Calculated properties

According to vdW-DF2, AlB2-type CrB2 (P6/mmm) has a ΔHf of -0.21 eV per atom. Experimentally, it has a formation enthalpy of -31 kcal/mol, or -0.448 eV/atom (C32, hexagonal).

At the HSE06+D3 level, ThS (Fm-3m) shows a ΔHf of -2.14 eV per atom. Measurements on ThS (Fm-3m) find a formation enthalpy of -94.5 kcal/mol (single crystal, 298 K).

According to r2SCAN0, cubic pyrochlore Re2Cd2O7 has a ΔHf of -1.51 eV per atom.

According to BLYP, scheelite-type BaWO4 (I41/a) has a ΔHf of -2.87 eV per atom. Measurements on it find a formation enthalpy of -1634 kJ/mol (tetragonal).

According to optB88-vdW, CdCl2-type NiI2 (R-3m) has a ΔHf of -0.14 eV per atom. In experiments on it, the formation enthalpy is -23 kcal/mol (CdCl2 type, 298 K).

At the optB86b-vdW level, alpha-WCl6 shows a ΔHf of -1.08 eV per atom. Measurements on it find a formation enthalpy of -593.7 kJ/mol (298.15 K).

According to revTPSS, C15 ZrZn2 (Fd-3m) has a ΔHf of -0.34 eV per atom. In experiments on ZrZn2 (Fd-3m), the formation enthalpy is -0.512 eV/atom (298 K).

According to RPA, rock-salt EuO (at the r2SCAN geometry) (remark: from ferromagnetic distorted bcc Eu) has a ΔHf of -3.10 eV per atom. Experimentally, EuO (Fm-3m) has a formation enthalpy of -592 kJ/mol, or -3.068 eV/atom (298 K).

At the r2SCAN+D3 level, orthorhombic bixbyite Mn2O3 shows a ΔHf of -2.10 eV per atom. When it is measured, the formation enthalpy is -958.1 kJ/mol (orthorhombic, 298 K).

According to revPBE+D3, Nb2Cs3AsSe11 (Cc) has a ΔHf of -0.69 eV per atom.

According to PBE, CsIO3 (R3m) has a ΔHf of -0.93 eV per atom. When CsIO3 (phase not stated) is measured, the formation enthalpy is -526.3 kJ/mol (298 K).

According to r2SCAN+rVV10, Ta4Ba5O15 (P-3m1) has a ΔHf of -3.38 eV per atom.

According to HSE06+D3, Na2Be4B4O11 (P1) has a ΔHf of -2.62 eV per atom.

According to revPBE, spinel CdFe2O4 (Fd-3m) has a ΔHf of -1.04 eV per atom. When it is measured, the formation enthalpy is -1065 kJ/mol (298 K).

At the revPBE level, Cr3Si-type AlNb3 shows a ΔHf of -0.19 eV per atom. As measured, it has a formation enthalpy of -77 kJ/mol, or -0.2 eV/atom (powder, 298 K, Knudsen effusion vapour pressure).

At the PBE level, Ag2MoI4O14 (C2/c) shows a ΔHf of -0.56 eV per atom.

At the r2SCAN level, WK2O4 (C2/m) shows a ΔHf of -2.35 eV per atom. As measured, WK2O4 (C2/m) has a formation enthalpy of -1510.3 kJ/mol, or -2.2362 eV/atom.

According to PBE0, W3Eu2O12 (C2/c) has a ΔHf of -2.49 eV per atom.

According to r2SCAN+D4, hexagonal Sc3In (P63/mmc) has a ΔHf of -0.39 eV per atom.

According to HSE06, green phase CuHo2BaO5 has a ΔHf of -2.85 eV per atom.

At the PBE0 level, orthorhombic W3Al2O12 shows a ΔHf of -2.45 eV per atom.

At the SCAN level, orthorhombic SiP shows a ΔHf of -0.18 eV per atom. In experiments on it, the formation enthalpy is -62 kJ/mol, or -0.321 eV/atom (298 K, relative to white phosphorus).

According to revPBE+D3, B2 ScCu (Pm-3m) has a ΔHf of -0.25 eV per atom.

At the r2SCAN level, NiGd (Cmcm) shows a ΔHf of -0.31 eV per atom. When NiGd (Cmcm) is measured, the formation enthalpy is -60.6 kJ/mol (powder, direct synthesis calorimetry).

According to revPBE+D3, cubic Mg2Ge has a ΔHf of -0.28 eV per atom. In experiments on it, the formation enthalpy is -27.53 kcal/mol (298 K).

At the rev-vdW-DF2 level, MnP-type IrSi shows a ΔHf of -0.65 eV per atom. Experimentally, it has a formation enthalpy of -128.8 kJ/mol (powder, high-temperature direct synthesis calorimetry).

According to revTPSS, InCsTe2 (C2/c) has a ΔHf of -0.76 eV per atom.

At the vdW-DF3-opt2 level, BaPdI4O12 (P1) shows a ΔHf of -0.82 eV per atom.

According to r2SCAN0, In3Tm (Pm-3m) has a ΔHf of -0.52 eV per atom.

At the rVV10 level, Sn2P2Se6 (P21/c) shows a ΔHf of -0.24 eV per atom.

At the BLYP level, chalcopyrite FeCuS2 shows a ΔHf of -0.46 eV per atom. Experiment gives FeCuS2 (I-42d) a formation enthalpy of -194 kJ/mol (at 298.15 K, from equilibrium measurements).

At the optB88-vdW level, pseudowollastonite-type SrSiO3 shows a ΔHf of -3.24 eV per atom. As measured, it has a formation enthalpy of -371.2 kcal/mol (single crystal, 298 K).